[WC] dipotassium trisulfide (space group Cmc2_1), (001) plane strained biaxially by -1.5%: theoretical Eg^dir = 1.236 eV
[PBE0@PBE] Ge2SiN4 (space group Cc), (001) plane strained biaxially by +1.5%: theoretical Eg^dir = 4.617 eV
[HSE06@PBE] Zn3CdMg2O6 (space group Cm), -2.25% strain along the [001] axis, no transverse cell relaxation: theoretical Eg^dir = 2.875 eV
[HSE03] CuAu-type copper indium disulfide, [100] axis strained uniaxially by +1%: theoretical Eg^dir = 0.891 eV [observed: unstrained CuInS2 (chalcopyrite, I-42d): band gap 1.5 eV]
[DFT-PBEsol] cubic SrTiO3 (space group Pm-3m), -0.75% biaxial strain in the (111) plane: theoretical Eg^dir = 2.140 eV [observed: unstrained SrTiO3 (perovskite, Pm-3m): smallest direct gap 3.75 eV (ellipsometry)]
[DFT-PBE] ScFeO3 (space group R-3), on the lattice of GaFeO3 (remark: doubtful): theoretical Eg^dir = 1.105 eV
[DFT-PBE] PdZnO2 (space group Pmna), (010) plane strained biaxially by -2%: theoretical Eg^dir = 1.183 eV
[DFT-PBEsol] La3BaAs3S (space group P-6m2): theoretical Eg^dir = 1.108 eV
[DFT-PBEsol] InSc6YN8 (space group C2/m), (001) plane strained biaxially by -1.5%: theoretical Eg^dir = 0.232 eV
[HSEsol] tetragonal perovskite strontium hafnium oxide, (001) plane strained biaxially by -0.75%: theoretical Eg^dir = 5.706 eV [observed: SrHfO3 (Pnma): band gap 6.1 eV (film, spectroscopic ellipsometry)]
[RPBE] Al2Sc2InYN6 (space group C2), [010] axis strained uniaxially by -1.6%: theoretical Eg^dir = 2.125 eV
[PBE+D4] Ga7P4Sb3 (space group Cm), ordered, space group Cm, 52% unlike pairs (remark: doubtful: the gap is so narrow that the bands may be crossed or inverted): theoretical Eg^dir = 0.091 eV
[DFT-HSE06] BNT (space group P4/mmm): theoretical Eg^dir = 3.834 eV [observed: Bi0.5Na0.5TiO3 (rhombohedral perovskite, R3c): band gap 3.3 eV]
[HSE06@PBE] Y2SSe2 (space group P-6m2): theoretical Eg^dir = 2.636 eV
[DFT-PBEsol] KZnAs (space group P63/mmc): theoretical Eg^dir = 0.382 eV
[HSE06@PBE] In2SrBaO5 (space group Cc), [100] axis strained uniaxially by +1.5%: theoretical Eg^dir = 2.176 eV
[DFT-HSE06] cubic GeTe (space group Fm-3m): theoretical Eg^dir = 0.346 eV
[DFT-PBE] GeSc2Se2Te2 (space group Imm2), (001) plane strained biaxially by -2% (remark: doubtful: the gap is so narrow that the bands may be crossed or inverted): theoretical Eg^dir = 0.083 eV
[GLLB-SC] rock salt caesium iodide, +3% (111) biaxial strain, out-of-plane dimension fixed: theoretical Eg^dir = 7.493 eV [observed: unstrained CsI (Pm-3m): band gap 6.14 eV (9 K, three-photon spectroscopy)]
[GW (G0W0 from PBE)] B2SbP (space group P-4m2): theoretical Eg^dir = 1.177 eV
[DFT-PBE] SnTiS2Se2 (space group P3m1) (remark: doubtful: the gap is so narrow that the bands may be crossed or inverted): theoretical Eg^dir = 0.268 eV
[PBE0@PBE] Sn5CdO6, 2D slab, in the MgSn5O6 lattice: theoretical Eg^dir = 3.153 eV
[DFT-PBE] InYN2 (space group P-3m1): theoretical Eg^dir = 1.068 eV
[HSE06@PBE] Sr2SeSO6 (space group Pm): theoretical Eg^dir = 5.226 eV
[DFT (LDA)] SnSi11 (space group Pmm2): theoretical Eg^dir = 0.321 eV
[HSE06@PBE] thallium bismuth disulfide (space group R-3m): theoretical Eg^dir = 0.613 eV [observed: band gap 0.4 eV]
[DFT-PBEsol] rhombohedral BaTiO3 (space group R3m), +1% biaxial strain in the (0001) plane: theoretical Eg^dir = 2.788 eV [observed: unstrained BaTiO3 (P4mm): smallest direct gap 3.05 eV (298 K, optical absorption)]
[WC] PtSnS2Se2, 2D slab: theoretical Eg^dir = 1.524 eV
[GFN1-xTB (tight binding)] CuAgBr2 (space group P-4m2): theoretical Eg^dir = 2.112 eV
[DFT-PBE] SnCsI2Br perovskite (space group P4/mmm), +2% strain along the [100] axis, no transverse cell relaxation: theoretical Eg^dir = 0.160 eV [observed: SnCsI2Br (alloy, Pm-3m): band gap 1.41 eV (film, 295 K, diffuse reflectance)]
[DFT-PBEsol] HfSn3Se6S2, sheet, -0.75% biaxial strain in its plane: theoretical Eg^dir = 0.233 eV
[optB88-vdW] WSeTe (space group P63mc), -2.25% biaxial strain in the (0001) plane, other dimensions held: theoretical Eg^dir = 1.411 eV